compound & symmetry & case & functional & remark & result & experiment \\
\hline
CsPbCO₃F & P6̄m2 & - & CAM-B3LYP & - & theoretical max. energy gap near E_F 8.127 eV; theoretical E_LUMO − E_HOMO 8.127 eV & band gap = 4.1 eV (experimental value quoted from Tran et al. 2014) \\
MgGeP₂O₈ & C2/m & - & HISS & - & theoretical max. energy gap near E_F 6.655 eV; theoretical E_LUMO − E_HOMO 6.655 eV & - \\
Bi₂S₃O₁₂ & C2/c & zinc substituting for bismuth (Zn(Bi)), 1 in 4 & hybrid DFT (HSE06) & - & theoretical max. energy gap near E_F 4.535 eV; theoretical E_LUMO − E_HOMO 1.383 eV; total spin magnetic moment of the cell 1 Bohr magnetons; highest spin magnetic moment among all atomic sites 0.560 Bohr magnetons & - \\
akimotoite (magnesium metasilicate) & - & titanium substituting for silicon (Ti(Si)), 1 in 14 & BLYP & - & theoretical max. energy gap near E_F 3.849 eV; theoretical E_LUMO − E_HOMO 3.849 eV & undoped MgSiO3 (enstatite, Pbca): band gap = 8.8 eV (300 K, normal-incidence specular reflectance) \\
nickel(II) tungstate (NiWO₄) & P2/c & - & sX-LDA & not the ground state & theoretical max. energy gap near E_F 4.123 eV; theoretical E_LUMO − E_HOMO 4.123 eV; highest spin magnetic moment among all atomic sites 1.820 Bohr magnetons & band gap = 3.0 eV (monoclinic wolframite, powder, 300 K, optical absorption), ordered moment = 2.25 μB (single crystal, for Ni, single-crystal neutron diffraction) \\
AlB2As3 & P3m1 & Si substituting for As (next to 3 Al and 1 B), 1 in 27 & hybrid DFT (HSE06) & - & theoretical max. energy gap near E_F 0.478 eV; theoretical E_LUMO − E_HOMO 0.000 eV & - \\
Hf₃S₂Se₂Te₂ & C2 & - & HSE06+D3(BJ) & - & theoretical max. energy gap near E_F 0.850 eV; theoretical E_LUMO − E_HOMO 0.850 eV & - \\
nickel chromium titanium oxide NiCr₂TiO₆ & R3 & neutral oxygen vacancy (V(O)) (site 2 of 2), 40-atom cell & DFT (r2SCAN) & doubtful: the run may have ended in a false, metastable or unconverged electronic or spin state & theoretical max. energy gap near E_F 0.997 eV; theoretical E_LUMO − E_HOMO 0.000 eV & - \\
silver indium telluride (AgInTe₂) & I4̄2d & cadmium substituting for silver (Cd(Ag)), 1 in 8 & hybrid DFT (HSE06) & - & theoretical max. energy gap near E_F 0.811 eV; theoretical E_LUMO − E_HOMO 0.000 eV & undoped AgInTe2 (I-42d): band gap = 1.0 eV (bulk) \\
BaSbSe2F & P21/c & Rb substituting for Ba, 1 in 8 & TASK & - & theoretical max. energy gap near E_F 1.914 eV; theoretical E_LUMO − E_HOMO 0.000 eV & - \\
C₃Se₂Cl₄ & P2₁/m & - & DFT (LDA) & - & theoretical max. energy gap near E_F 1.593 eV; theoretical E_LUMO − E_HOMO 1.593 eV & - \\
CaB2SnO6 & R-3 & neutral Ca vacancy, 40-atom cell & DFT (r2SCAN) & - & theoretical max. energy gap near E_F 4.434 eV; theoretical E_LUMO − E_HOMO 0.000 eV & - \\
GeGa₄Se₇ & Pc & arsenic substituting for selenium (As(Se)) (site 2 of 7), 1 in 28 & hybrid DFT (HSE06) & - & theoretical max. energy gap near E_F 1.275 eV; theoretical E_LUMO − E_HOMO 1.056 eV; total spin magnetic moment of the cell 1 Bohr magnetons; highest spin magnetic moment among all atomic sites 0.396 Bohr magnetons & - \\
cobalt aluminum chloride CoAlCl₆ & - & ultrathin sheet & HISS & - & theoretical max. energy gap near E_F 4.255 eV; theoretical E_LUMO − E_HOMO 4.255 eV & - \\
Ag₄TeO₄S & P2₁3 & selenium substituting for sulfur (Se(S)), 1 in 4 & r²SCANh & - & theoretical max. energy gap near E_F 1.699 eV; theoretical E_LUMO − E_HOMO 1.699 eV & - \\
open-framework silicon (Si24) & - & - & vdW-DF3-opt2 & - & theoretical max. energy gap near E_F 0.471 eV; theoretical E_LUMO − E_HOMO 0.471 eV & band gap = 1.3 eV (open-framework Si24, quasidirect) \\